| compound | space group | system | method | remark | result | measured |
|---|---|---|---|---|---|---|
| KAgC2 | P42/mmc | - | DSH | - | calculated band gap 5.2 eV | - |
| Sr3Cu2AgAs3 | R32 | - | GGA-PBEsol | - | incompressibility 62 GPa | - |
| aluminium monoselenide | Pnnm | - | LDA | - | cell volume per atom 25 Å³ per atom | - |
| W2GaC | P63/mmc | - | GGA-PBEsol | - | E_f 0.0 eV per atom | - |
| BaIn2O4 | Fd-3m | under 4.5 GPa | LDA | - | calculated band gap 1.7 eV | BaIn2O4 (monoclinic, P21/c) at ambient pressure: band gap = 2.8 eV (powder, diffuse reflectance) |
| WPtAu | I4mm | in the WPtNi lattice | r²SCAN | - | ρλ product along [001] 12.14 10⁻¹⁶ Ω m² | - |
| wurtz-stannite Ag2CdSiS4 | - | shear strain of +3.6% between the [010] and [100] directions | PBEsol+D3(BJ) | - | elastic strain energy 0.792 meV atom⁻¹; σ_shear 0.340 GPa | - |
| Sn2GeSi | I-42d | - | r²SCAN | - | cell volume per atom 28 Å³ per atom | - |
| RuIr3 | Pm-3m | - | LDA | - | electronic density of states near the Fermi level (within about 0.2 eV) 0.924 states/eV per atom; mean Fermi velocity ⟨v_F⟩ 6.447 10⁵ m/s | - |
| Zr2N2O | I4/mmm | - | GGA-PBEsol | - | calculated band gap 1.5 eV | - |
| CsHF | C2/m | uniaxial ε_[100] = +1.5%, ε_⊥ = 0 | GGA-PBEsol | - | calculated band gap 5.7 eV | - |
| ordered ZnMnS1.5Te0.5 | Pm | - | GGA-PBEsol | - | electronic density of states near the Fermi level (within about 0.2 eV) 0.213 states/eV per atom; largest atomic spin magnetic moment 3.700 Bohr magnetons | - |
| ordered In0.2Ga0.6Al0.2Sb | R3m | - | optB88-vdW | doubtful: it includes the strain energy of another functional's geometry | E_f -0.1 eV per atom | - |
| BaTiPb2O6 | P4mm | - | HSE | - | cell volume per atom 15 Å³ per atom | - |
| ZnTe | F-43m | +2.25% shear strain between [110] and [001] | DD-r2SCANH | - | calculated E_g (direct) 2.312 eV | unstrained ZnTe (cubic, F-43m): band gap = 2.25 eV (300 K) |
| cubic perovskite BaMoO3 | - | - | r2SCAN-L | - | calculated band gap 0.0 eV | - |
| Li2CrInO4 | C2/m | - | PBEsol+U | - | largest atomic spin magnetic moment 2.888 Bohr magnetons | - |
| ordered BeZn0.5Cd0.5Te2 | Pc | - | GGA-PBEsol | - | E_f -0.4 eV per atom | - |
| AlB2-type ScZn2 | - | -3% biaxial strain in (0001), no Poisson relaxation | GGA-PBEsol | - | electronic density of states near the Fermi level (within about 0.2 eV) 0.656 states/eV per atom; mean Fermi velocity ⟨v_F⟩ 4.789 10⁵ m/s; elastic strain energy 26.79 meV atom⁻¹; mean in-plane normal stress in the tension-positive convention -8.832 GPa | - |
| Na2MgSnSe4 | I-4 | under 1 GPa | BEEF-vdW | without LO-TO splitting | top zone-centre optical mode 295 1/cm | - |
| GaAlS3 | Cc | uniaxial strain ∥ [001]: +1% | GGA-PBEsol | - | cell volume per atom 21 Å³ per atom | - |
| Ba2HFCl2 | P-4m2 | - | r²SCAN | - | cell volume per atom 23 Å³ per atom | - |
| discandium carbide | P-3m1 | +1% biaxial strain in (0001), no Poisson relaxation | r²SCAN | - | frequency of the lowest Γ-point optical mode (negative values denote imaginary frequencies) 200.8 1/cm | - |
| Cu2PbTe3 | Imm2 | - | LDA | - | E_f -0.1 eV per atom | - |